Computed values

When MnNi12Ge2Si10 (Pmmm, #47) is calculated with r2SCAN, the K_0 is 181 GPa.
In the lab, ZnO (Fm-3m) shows a bulk modulus of 194 GPa (powder, 300 K, high-pressure X-ray diffraction). We ran r2SCAN on B1 ZnO and found that its K_0 is 193 GPa.